Calculated properties

With DFT-r2SCAN, we obtain for Li6OF4 (#12) a volume of 8.6 Å^3/atom.

When Li2ZrF6 (P-31m) is measured, the volume is 11.12 Å³/atom (diffraction). With DFT-PBE, we obtain for trigonal Li2ZrF6 a volume of 11.6 Å^3/atom.

With r²SCAN+rVV10, we obtain for Ca3PdBr4 (#164) a ΔEf of -1.79 eV/atom.

Calculations on MnPdGa4 (#131) with DFT-r2SCAN yield a magnetic moment per atom of 0.00 μB per atom.

In experiments on BiSeI (Pnma), the formation enthalpy is -102.7 kJ/mol (powder, 298 K, EMF of concentration cells). Calculations on BiSeI (#156) with DFT-r2SCAN yield a ΔEf of -0.49 eV/atom.

Calculations on Ra4CrO5 (#63) with r²SCAN+U+rVV10 yield a theoretical density of 8.18 g/cc and a decomposition energy (negative if stable) of 28 meV per atom.

With DFT-r2SCAN, we obtain for Cu3Mn2O3F3 (#1) a theoretical density of 5.09 g/cc, a decomposition energy (negative if stable) of 108 meV per atom, an E_coh of 4.29 eV/atom and a N(EF) of 0.19 per eV per atom.

With DFT-r2SCAN, we obtain for Be10Al2C5N2 (R3m) a magnetic moment per atom of 0.00 μB per atom.

Calculations on Ca2HfVO6 (#14) with r²SCAN+U yield a ΔEf of -3.32 eV/atom.

With DFT-r2SCAN, we obtain for Pd2VSn (#139) a volume of 16.2 Å^3/atom.

Calculations on La2MoO6 (#68) with r²SCAN+rVV10 yield an average potential for lithium uptake down to 0.05 V of 1.29 V, a Li storage capacity down to 0.05 V of 342 mAh/g and a relative volume change upon reaction with lithium down to 0.05 V of 26 %.

With r²SCAN+rVV10, we obtain for CuC3NH4I (#2) a calculated band gap Eg of 1.12 eV.

Calculations on Tl3SiTe3 (#148) with DFT-r2SCAN yield a volume of 35.1 Å^3/atom.

With DFT-HSE06, we obtain for Cs2NaAs7 (#4) a calculated band gap Eg of 1.97 eV.

Calculations on RbSm2CuSe4 (Cmcm) with DFT-r2SCAN (remark: 4f moments left out) yield a magnetic moment per atom of 0.00 μB per atom.

Calculations on ScTaReIr (#216) with DFT-r2SCAN yield a volume of 16.3 Å^3/atom.